{"compound": "HgCd2Te3", "space_group": "P3m1", "method": "PBE+D3", "bulk modulus [GPa]": 37}
{"compound": "HfTaPd2Si4", "space_group": "Pm", "system": "-1% biaxial strain in the (100) plane", "method": "LDA", "density of states within about 0.2 eV of the Fermi level [states/eV per atom]": 0.334}
{"compound": "magnesia (MgO)", "space_group": "P4/nmm, #129", "method": "r2SCAN+rVV10", "remark": "doubtful: the result may have an error that comes from the set-up or the analysis; without LO-TO splitting", "highest zone-center phonon frequency [cm⁻¹]": 580, "observed": "MgO (rocksalt, Fm-3m): highest zone-centre phonon = 396 cm⁻¹ (single crystal, 300 K, infrared spectroscopic ellipsometry)"}
{"compound": "AlFe2Mn", "space_group": "R-3m, #166", "method": "revPBE", "largest spin moment on one atom [μB]": 2.069}